DFT results

YAu2Tl (space group Fm-3m) by DFT (PBEsol) (remark: without LO-TO splitting) -> highest phonon wavenumber at q = 0 (without LO–TO splitting) 132 cm⁻¹
TaNi₅ (space group Cmmm, No. 65), -2.25% (001) biaxial strain by DFT (PBEsol) (remark: without LO-TO splitting) -> highest phonon wavenumber at q = 0 (without LO–TO splitting) 293 cm⁻¹
TiCr₂CN₂ (space group P3m1, No. 156) by PET-OMat-S (machine-learned potential) (remark: without LO-TO splitting) -> highest phonon wavenumber at q = 0 (without LO–TO splitting) 788 cm⁻¹
CaLaNi2Si4 (space group Amm2), +3% biaxial strain in the (100) plane, other dimensions held by r2SCAN meta-GGA (remark: without LO-TO splitting) -> highest phonon wavenumber at q = 0 (without LO–TO splitting) 359 cm⁻¹
Sr2P2O7 (space group C2/m) by DFT (PBEsol) (remark: without LO-TO splitting) -> highest phonon wavenumber at q = 0 (without LO–TO splitting) 1074 cm⁻¹
2H-CuAlO₂, -1% (112̄0) biaxial strain by r2SCAN meta-GGA (remark: without LO-TO splitting) -> highest phonon wavenumber at q = 0 (without LO–TO splitting) 879 cm⁻¹ [lab value: unstrained CuAlO2 (rhombohedral delafossite, R-3m): highest zone-centre phonon 767.2 cm⁻¹ (Raman spectroscopy)]
Ba₂YTaO₆ (space group C2/m, No. 12) by MACE-MPA-0 (machine-learned potential) (remark: without LO-TO splitting) -> highest phonon wavenumber at q = 0 (without LO–TO splitting) 770 cm⁻¹
In₃Al₃As₂Sb₄ (space group P3m1, No. 156) by r2SCAN meta-GGA (remark: without LO-TO splitting) -> highest phonon wavenumber at q = 0 (without LO–TO splitting) 351 cm⁻¹
BaAs₂ (space group C2/c, No. 15) by PET-OMat-S (machine-learned potential) (remark: without LO-TO splitting) -> highest phonon wavenumber at q = 0 (without LO–TO splitting) 128 cm⁻¹
Ga₄AsP₃ (space group I4̄2m, No. 121) by r2SCAN meta-GGA (remark: without LO-TO splitting) -> highest phonon wavenumber at q = 0 (without LO–TO splitting) 380 cm⁻¹
ZrWFe2 (space group P4/mmm) by r2SCAN meta-GGA (remark: without LO-TO splitting) -> highest phonon wavenumber at q = 0 (without LO–TO splitting) 229 cm⁻¹
Al2WMo (space group Fm-3m) by EAM (force field) (remark: without LO-TO splitting) -> highest phonon wavenumber at q = 0 (without LO–TO splitting) 252 cm⁻¹
W₂Rh (space group Fd3̄m, No. 227) by rev-vdW-DF2 (remark: without LO-TO splitting) -> highest phonon wavenumber at q = 0 (without LO–TO splitting) 243 cm⁻¹
MgSnO₂ (space group I4mm, No. 107), +1% (100) biaxial strain by HSE06+D3 (remark: without LO-TO splitting) -> highest phonon wavenumber at q = 0 (without LO–TO splitting) 595 cm⁻¹
Hf₂ZrS₄Se₂ (space group P3m1, No. 156) by SevenNet-l3i5+D3(BJ) (machine-learned potential) (remark: without LO-TO splitting) -> highest phonon wavenumber at q = 0 (without LO–TO splitting) 357 cm⁻¹
PtNi₂Pb (space group I4̄m2, No. 119) by r2SCAN meta-GGA (remark: without LO-TO splitting) -> highest phonon wavenumber at q = 0 (without LO–TO splitting) 184 cm⁻¹
Hf₂Nb₅ (space group R3̄m, No. 166) by DFT (PBEsol) (remark: without LO-TO splitting) -> highest phonon wavenumber at q = 0 (without LO–TO splitting) 184 cm⁻¹
NiAs-type AlP (space group P6₃/mmc, No. 194), at 4 GPa by HSE12s (remark: without LO-TO splitting) -> highest phonon wavenumber at q = 0 (without LO–TO splitting) 483 cm⁻¹
Nb₃SeTe₈ (space group C2/m, No. 12), shear strain of +2.25% between the [100] and [010] directions by rVV10 (remark: without LO-TO splitting) -> highest phonon wavenumber at q = 0 (without LO–TO splitting) 223 cm⁻¹
27R-SiC (space group R3m), -3% uniaxial strain along [1-100] by r2SCAN meta-GGA (remark: without LO-TO splitting) -> highest phonon wavenumber at q = 0 (without LO–TO splitting) 976 cm⁻¹ [lab value: unstrained SiC (3-layer polytype, F-43m): highest zone-centre phonon 795 cm⁻¹ (Raman)]
LaOBr (space group P4/nmm, No. 129), at 1 GPa by DFT (PBEsol) (remark: without LO-TO splitting) -> highest phonon wavenumber at q = 0 (without LO–TO splitting) 446 cm⁻¹
LaCuSb (space group P6̄m2, No. 187), at the lattice parameters of LaPtSb by HSE06 hybrid DFT (remark: without LO-TO splitting) -> highest phonon wavenumber at q = 0 (without LO–TO splitting) 178 cm⁻¹
LaZn₃Al (space group I4mm, No. 107) by PET-OMat-S (machine-learned potential) (remark: without LO-TO splitting) -> highest phonon wavenumber at q = 0 (without LO–TO splitting) 287 cm⁻¹
Ga₂Si₂S₃O₃ (space group P1, No. 1) by r2SCAN meta-GGA (remark: without LO-TO splitting) -> highest phonon wavenumber at q = 0 (without LO–TO splitting) 964 cm⁻¹